Simulation summary

crystal	space group	case	method	remark	total magnetic moment per atom [μB per atom]	measured
SrCr3O6	C2/m	-	PBE+U	-	0.80	-
hcp Ni	P63/mmc	+1.6% uniaxial strain along [1-100]	PBEsol	-	0.64	unstrained Ni (Fm-3m): saturation moment per atom = 0.6 μB (bulk)
MoHfO4	Cmmm	P = 8 GPa	PBEsol	-	0.33	-
vanadium dioxide	-	two-dimensional (2D) nanosheet, lattice fixed to that of WO2	PBE+U	-	0.33	-
Fe6TeSe5	R3	P = 2 GPa	RPBE	-	0.00	-
PtNiCu2	Pmm2	-	PBE	-	0.06	-
Fe2NiSn	Ama2	-	PBEsol	-	1.23	-
SrMn3Ni6P5	P6_3/mmc	-	PBE	-	0.00	-
Hf2TiVN4	P2/m	-2.4% equibiaxial strain in (001)	HSEsol	-	0.04	-
CuMnSb	I-4m2	-	vdW-DF-cx	-	0.00	-
ThCr2Si2-type PrCo2Si2	I4/mmm	-0.8% biaxial strain in the (001) plane	PBE	doubtful	0.39	-
PtCoNi6	R-3m	-	SCAN	-	0.77	-
half-Heusler NiMnSb	F-43m	uniaxially strained by +1.2% along [001]	PBE	-	1.33	unstrained NiMnSb (cubic, F-43m): saturation moment per atom = 1.31 μB
BaMnO2S	P4/mmm	lattice fixed to that of BaTiO2S	PBEsol	-	0.67	-
CaFeOS	Cmc21	at 8 GPa	revTPSS	-	0.00	-
Mn2FeTe3	R32	-2.25% equibiaxial strain in (0001)	PBE	-	1.57	-
LiMn2InTe4	I-42m	-	PBE	-	0.00	-
Na2MnVF7	Imma	-	PBE+U	-	0.64	-
MnCo	P4/mmm	-3% biaxial strain in the (110) plane, other dimensions held	PBEsol	-	0.32	-
Zr4Mo5Fe3	C2/m	ε = +2% along [010], all other strain components zero	PBE	-	0.35	-
Co3Pb2	R-3m	-	PBEsol	-	0.74	-
MnNbCl6	P-31m	lattice fixed to that of MnNbBr6	LDA	-	0.50	-
MnNiSe2	P-3m1	P = 2.5 GPa	HSE03	-	0.75	-
Ti3VO8	P-4m2	uniaxially strained by +3% along [001]	PBEsol	-	0.08	-
AuCoO3	Cmcm	-	r2SCAN	-	0.00	-
AgPrH2	P-3m1	P = 1.5 GPa	PBEsol	-	0.51	-
NbVSe4	P-6m2	-	LDA	-	0.13	-
Cu4V2O7	C222_1	-	r2SCAN	-	0.00	-
Pb2FeNbO6	Fm-3m	spins alternating (111) planes	PBEsol	-	0.00	-
KCo2Cd6In3	P6/mmm	-	PBE	-	0.12	-
RuCoSi2	P21	+2.4% shear strain between [010] and [100]	PBEsol	-	0.17	-
CrNb3S6	P6_322	+1.5% equibiaxial strain in (10-10)	PBEsol	doubtful	0.30	unstrained CrNb3S6 (sqrt3 x sqrt3 Cr-intercalated 2H-NbS2, P6322): saturation moment per atom = 0.268 μB (single crystal, 2 K, M(H) magnetometry)